Crystal & Space group & Case & experiment & Functional & Remark & Net magnetic moment [μB/atom] \\
\hline
rhombohedral FeMnSSe & R3m & - & - & HSEsol & - & 1.25 \\
tetragonal NiFe & P4/mmm & +6.75% shear strain between [001] and [110] & unstrained Fe0.5Ni0.5 (alloy, Fm-3m): saturation moment per atom = 1.56 μB (single crystal, 300 K, disordered, volume magnetization) & DFT (PBE) & - & 1.55 \\
L21 VCo2Si & - & - & - & DFT-LDA & - & 0.70 \\
CsCl-type MnHg & Pm-3m & -1.5% biaxial strain in the (111) plane & - & DFT (PBE) & - & 0.00 \\
Mn2SeTe & P-6m2 & - & - & HSEsol & - & 0.00 \\
C15 NbCo2 & - & -3% biaxial strain in the (001) plane & - & DFT (PBE) & doubtful & 0.00 \\
hexagonal ReAsBr & P-6m2 & on the lattice of RePBr & - & PBE+rVV10L & - & 0.12 \\
monoclinic LiFeSe2O8 & C2/m & - & - & PBE+U & - & 0.42 \\
Fe2CoNi & P2/m & - & - & r2SCAN meta-GGA & - & 2.02 \\
orthorhombic WTi3O8 & Cmmm & - & - & DFT (PBE) & - & 0.05 \\
trigonal Cd3MgCu2O6 & P31m & - & - & r2SCAN meta-GGA & - & 0.17 \\
rhombohedral Sc2CuO4 & R3m & - & - & DFT-LDA & - & 0.00 \\
LiMnAs & P4/nmm & +0.5% biaxial strain in the (001) plane & - & DFT (PBEsol) & - & 0.00 \\
cubic CoZrF6 & - & - & - & DFT (PBEsol) & - & 0.38 \\
B20 MnSi & P213 & +2% biaxial strain in the (111) plane & unstrained MnSi (P213): saturation moment per atom = 0.2 μB (below Curie temperature) & DFT (PBE) & - & 0.50 \\
tetragonal CrNbO4 & I-4m2 & +2% biaxial strain in the (001) plane & - & DFT (PBEsol) & - & 0.49 \\
VNCl & Cmmm & at 4 GPa & - & r2SCAN+D3(BJ)-ATM & - & 0.23 \\
cubic Fe3NiN & Pm-3m & on the lattice of Fe3PdN & unstrained Fe3NiN (Pm-3m): saturation moment per atom = 1.43 μB (powder) & DFT (PBEsol) & - & 1.61 \\
rhombohedral ReAu2Cl6 & R-3 & - & - & rVV10 & not the ground state & 0.33 \\
LaFe5 & P6/mmm & - & - & DFT-LDA & - & 1.85 \\
CrI2O7 & Cmcm & - & - & r2SCAN meta-GGA & - & 0.20 \\
orthorhombic Na4SbCoO5 & Cmcm & - & - & r2SCAN meta-GGA & - & 0.35 \\
Ge2MoCrTe6 & - & sheet, +2% biaxial strain in its plane & - & HSE06 hybrid DFT & - & 0.60 \\
orthorhombic CoPd3Ni2 & Amm2 & - & - & DFT (PBE) & - & 0.75 \\